Computed values

| compound | symmetry | case | method | remark | mean atomic volume [Å3/atom] | experimental value |
|---|---|---|---|---|---|---|
| LaYH6O6 | #174 | - | MS2 | - | 9.3 | - |
| TiSi2O6 | #21 | at a pressure of 4 GPa | rigid-ion Morse (force field) | - | 15.0 | - |
| Mg5Au | R32 | - | PET-OMAD-S (machine-learned potential) | - | 19.7 | - |
| Cu2Sb | #129 | biaxial ε∥ = +0.75%, (001) plane | PBE | - | 16.8 | unstrained Cu2Sb (P4/nmm): volume 16.28 Å³/atom (diffraction) |
| Ga5AlP5As | #8 | biaxial ε∥ = +1%, (001) plane | MACE-MPA-0 (machine-learned potential) | - | 21.5 | - |
| AlB3P4 | #44 | - | GFN1-xTB (tight binding) | - | 18.8 | - |
| NaCl-type GaN | - | - | LDA | - | 9.3 | GaN (P63mc): volume 11.52 Å³/atom (diffraction) |
| MnFeTi4O8 | #216 | - | PET-OMat-S (machine-learned potential) | - | 11.5 | - |
| 2H-Si0.5Ge0.5 | - | biaxial ε∥ = -2.4%, (11-20) plane | GFN1-xTB (tight binding) | - | 22.5 | - |
| ordered Sn0.75Ge0.25O2 | #71 | - | rigid-ion Morse (force field) | - | 11.3 | - |
| YbC6 | P63/mmc | -2.25% biaxial strain in the (0001) plane | PBE+D4 | - | 9.7 | - |
| In3Ga2AlP6 | Cm | +2% uniaxial strain along [100] | PBEsol | - | 23.0 | - |
| InSb | #71 | - | PBE | - | 28.5 | InSb (F-43m): volume 34.12 Å³/atom (diffraction) |
| Sb2Se3 | #12 | - | rev-vdW-DF2 | - | 27.2 | Sb2Se3 (Pnma): volume 26.92 Å³/atom (diffraction) |
| ordered Ge0.5Si0.5O2 | #150 | at a pressure of 6 GPa | PBEsol | - | 14.9 | - |
| InB3N2As2 | #25 | - | LDA | - | 13.9 | - |
| NbNiAl2 | #119 | +1% strain applied along the [100] axis | PBE | - | 14.8 | - |
| GaNbTe4 | #10 | - | PBE+D3(BJ) | - | 27.0 | - |
| MgNiF4 | #65 | - | PBEsol | - | 10.9 | - |
| CdHgSSe | #160 | - | LDA | - | 26.1 | - |
| Fe7Ru | #187 | at a pressure of 8 GPa | SCAN | doubtful | 10.0 | - |
| SiO2 | P1 | -1% biaxial strain in the (001) plane | Vashishta (force field) | - | 16.7 | unstrained SiO2 (P1): volume 14.74 Å³/atom (diffraction) |
| Pt4Pd3NiSi8 | #6 | biaxial ε∥ = +3%, (001) plane | r²SCAN | - | 15.1 | - |
| Ga2PSb | P-4m2 | -2.4% biaxial strain in the (001) plane | CHGNet 0.3.0+D3(BJ) (machine-learned potential) | doubtful: it relaxed to a cell whose proportions differ from the given one's by over 8% | 23.4 | - |